Computed values

[r2SCAN+U] rhombohedral AgMnIO6 (R3, rhombohedral): average volume per atom = 13.5 Å³ per atom
[r2SCAN] trigonal LiLaAg2P2 (P-3m1, trigonal): average volume per atom = 18.9 Å³ per atom
[r2SCAN+D3] SbF3 (Ama2): average volume per atom = 15.9 Å³ per atom; vs experiment: volume 16.76 Å³/atom (diffraction)
[vdW-DF3-opt2] rhombohedral Ba3Sn2Te2 (R-3m, rhombohedral): average volume per atom = 39.0 Å³ per atom
[r2SCAN] MgPtF6 (R-3): average volume per atom = 12.3 Å³ per atom
[r2SCAN] CsCl-type RhZn: average volume per atom = 13.3 Å³ per atom
[r2SCAN] hexagonal Y2CBi (P63/mmc, hexagonal): average volume per atom = 22.8 Å³ per atom
[r2SCAN+rVV10] orthorhombic CdZnSi2As4 (P2221, orthorhombic): average volume per atom = 22.5 Å³ per atom
[r2SCAN] KZn2Sb2 (I4/mmm): average volume per atom = 27.7 Å³ per atom
[r2SCAN] tetragonal LiBS2 (I-42d, tetragonal): average volume per atom = 14.8 Å³ per atom
[PBEsol] tetragonal BaMg2Cu4Ge2 (P4/mmm, tetragonal): average volume per atom = 17.6 Å³ per atom
[r2SCAN] tetragonal Li2CaP2 (I4/mmm, tetragonal): average volume per atom = 17.1 Å³ per atom
[r2SCAN] tetragonal MgPd (P4/mmm, tetragonal): average volume per atom = 15.7 Å³ per atom; vs experiment: MgPd (Pm-3m): volume 15.19 Å³/atom (diffraction)
[vdW-DF3-opt2] trigonal TiTeS (P3m1, trigonal): average volume per atom = 22.7 Å³ per atom
[r2SCAN] monoclinic Pb(SCN)2 (C2/c, monoclinic): average volume per atom = 19.0 Å³ per atom; vs experiment: volume 18.62 Å³/atom (diffraction)
[r2SCAN+rVV10] orthorhombic GeH2 (Cmcm, orthorhombic): average volume per atom = 13.4 Å³ per atom
[r2SCAN] hexagonal NaPd (P-6m2, hexagonal): average volume per atom = 17.1 Å³ per atom
[HSE06+D3] rhombohedral Li2Be2Se3 (R-3m, rhombohedral): average volume per atom = 16.8 Å³ per atom
[r2SCAN] hexagonal BaPtSn (P-6m2, hexagonal): average volume per atom = 30.2 Å³ per atom
[r2SCAN] cubic Zr3CdO (Pm-3m, cubic): average volume per atom = 18.0 Å³ per atom
[r2SCAN] HfCoH3 (Cmcm): average volume per atom = 7.7 Å³ per atom
[r2SCAN+rVV10] cubic CaLa3 (Pm-3m, cubic): average volume per atom = 37.4 Å³ per atom
[r2SCAN] Cu3PSe4 (Pmn21): average volume per atom = 20.4 Å³ per atom; vs experiment: volume 20.39 Å³/atom (diffraction)
[r2SCAN+rVV10] cubic Cs2AgGaCl6 (Fm-3m, cubic): average volume per atom = 26.4 Å³ per atom
[r2SCAN+D4] LiNbWO6 (P-421m): average volume per atom = 11.2 Å³ per atom; vs experiment: volume 11.29 Å³/atom (diffraction)
[r2SCAN+rVV10] hexagonal Na2InSn (P-6m2, hexagonal): average volume per atom = 29.9 Å³ per atom
[r2SCAN+rVV10] triclinic Li3ScGeO5 (P1, triclinic): average volume per atom = 11.1 Å³ per atom
[BEEF-vdW] monoclinic SrReN3 (Cc, monoclinic): average volume per atom = 20.6 Å³ per atom
[r2SCAN] tetragonal BaGeP2 (I-42d, tetragonal): average volume per atom = 26.0 Å³ per atom
[r2SCAN] Rb2SiAs2F12 (R-3): average volume per atom = 18.0 Å³ per atom
[HSE06] orthorhombic MoTc3Al2B4 (Amm2, orthorhombic): average volume per atom = 10.5 Å³ per atom
[r2SCAN] Mg2NiZn3 (P63/mmc): average volume per atom = 15.0 Å³ per atom